DFT results

Calculations on ceria (CeO<sub>2</sub>) with RPBE yield a calculated band gap of 1.98 eV. In the lab, CeO2 (Fm-3m) shows a band gap of 3.19 eV. Calculations on the (001) surface of SnS2 [Fd-3m] (7.9 Å film) with HSE06@PBE yield a calculated band gap of 1.82 eV. As measured, bulk SnS2 (P-3m1) has a band gap of 2.14 eV (300 K, optical absorption). With PBE0@PBE, we obtain for HfZr<sub>3</sub>Si<sub>2</sub>N<sub>8</sub> [Pm] a calculated band gap of 3.69 eV. With DFT-r2SCAN, we obtain for Al4PBi2Sb [P3m1] a calculated band gap of 0.00 eV. With DFT-HSE06, we obtain for Cs<sub>2</sub>SnGeBrCl<sub>5</sub> [Pmmm] a calculated band gap of 0.70 eV. With rev-vdW-DF2, we obtain for the (001) surface of PdSb2 [Pa-3] (12.9 Å film) a calculated band gap of 0.00 eV. Experiment gives bulk PdSb2 (Pa-3) a band gap of 0 eV (a metal, no gap). With DFT-r2SCAN, we obtain for the HfC(0001) surface [P6<sub>3</sub>/mmc] (film thickness 4.6 Å) a calculated band gap of 1.19 eV. With DFT-PBE, we obtain for Co<sub>2</sub>Pd<sub>2</sub>N [P4/mmm] a calculated band gap of 0.00 eV. Calculations on the NaCl-type BaS(110) surface (film thickness 17.8 Å) with DFT-PBE yield a calculated band gap of 1.79 eV. As measured, bulk BaS (NaCl type, Fm-3m) has a band gap of 3.81 eV (single crystal, 2 K, indirect, X conduction band to Gamma valence band). With DFT-HSE06, we obtain for a film with its surfaces parallel to the (001) planes of ZnWO<sub>4</sub> (thickness ≈ 7 Å) a calculated band gap of 3.45 eV. With optB88-vdW, we obtain for the VMoN<sub>2</sub>(11-20) surface [P-6m2] (film thickness 4.2 Å) a calculated band gap of 0.00 eV. With DFT-PBEsol, we obtain for the NiCu<sub>2</sub>(110) surface [Immm] (film thickness 10.2 Å) a calculated band gap of 0.00 eV. Calculations on ZnGeAsP [I2<sub>1</sub>2<sub>1</sub>2<sub>1</sub>] with DFT-HSE06 yield a calculated band gap of 1.64 eV. With HSE06@PBE, we obtain for CsRbAgInCl6 [F-43m] a calculated band gap of 2.33 eV. Calculations on ilmenite NaNbO<sub>3</sub> with DFT-PBEsol yield a calculated band gap of 4.11 eV. In experiments on NaNbO3 (Pbcm), the optical gap is 3.5 eV (at an unstated temperature, by electron energy-loss spectroscopy, on a polycrystal). With GFN1-xTB (tight binding), we obtain for Ge<sub>3</sub>C<sub>5</sub> [P-43m] a calculated band gap of 2.38 eV. Calculations on the Hg<sub>2</sub>Zn<sub>3</sub>S<sub>5</sub>(11-20) surface [R3m] (film thickness 5.9 Å) with HSEsol yield a calculated band gap of 2.72 eV. Calculations on the (11-20) surface of Cd3Hg2S4Se [R3m] (8.5 Å film) with PBE0 yield a calculated band gap of 2.65 eV. Calculations on CsCl-type LiAg [Pm-3m] with revPBE yield a calculated band gap of 0.00 eV. With HSE06@PBE, we obtain for the GeSi<sub>2</sub>N<sub>4</sub>(010) surface [P2<sub>1</sub>/m] (film thickness 4.5 Å) a calculated band gap of 1.91 eV. With DFT-PBEsol, we obtain for VCr<sub>5</sub>Si<sub>2</sub> [P-4m2] a calculated band gap of 0.00 eV. With DFT-r2SCAN, we obtain for the D022 NbAl<sub>3</sub>(100) surface (film thickness 5.8 Å) a calculated band gap of 0.00 eV. In the lab, bulk NbAl3 (phase not stated) shows a band gap of 0 eV (metallic, no gap). With revPBE, we obtain for the Al<sub>3</sub>PAs<sub>2</sub>(010) surface [Cc] (film thickness 6.0 Å) a calculated band gap of 0.24 eV. With WC, we obtain for the SnSi<sub>2</sub>CGe<sub>2</sub>(100) surface [Imm2] (film thickness 3.8 Å) a calculated band gap of 0.81 eV. With DFT-PBEsol, we obtain for the (100) surface of NbAs [I41md] (8.6 Å film) a calculated band gap of 0.00 eV. Measurements on bulk NbAs (I41md) find a band gap of 0 eV (metallic, no gap). With PBE0@PBE, we obtain for a freestanding sheet of As<sub>4</sub>S<sub>3</sub>Se<sub>3</sub> [Cm] (2-layer slab) a calculated band gap of 2.06 eV. In the lab, bulk As4S3Se3 (amorphous) shows an optical gap of 2.0 eV. Calculations on a (11-20) slab of pilsenite (Bi<sub>4</sub>Te<sub>3</sub>) [R-3m] (film thickness 4.4 Å) with PBE+D3 yield a calculated band gap of 0.00 eV. With DFT-PBEsol, we obtain for NiAgCu<sub>2</sub> [P3m1] a calculated band gap of 0.00 eV. With DFT-HSE06, we obtain for a freestanding sheet of Sn<sub>4</sub>Se<sub>3</sub>S<sub>5</sub> [Cm] (layer number N = 1) a calculated band gap of 1.72 eV. Measurements on bulk SnS1.25Se0.75 (alloy, P-3m1) find an optical gap of 1.71 eV (300 K, piezoreflectance). Calculations on the α-cristobalite SiO<sub>2</sub>(001) surface [P4<sub>1</sub>2<sub>1</sub>2] (film thickness 5.3 Å) with HSE06@PBE yield a calculated band gap of 5.14 eV. Experimentally, bulk SiO2 (α-quartz, P3121) has a band gap of 8.9 eV. With DFT-PBE, we obtain for the (010) surface of IrPtGe2 [Pmc21] (12.5 Å film) a calculated band gap of 0.00 eV. With B3LYP, we obtain for ScTaO<sub>4</sub> [Cmmm] a calculated band gap of 4.40 eV.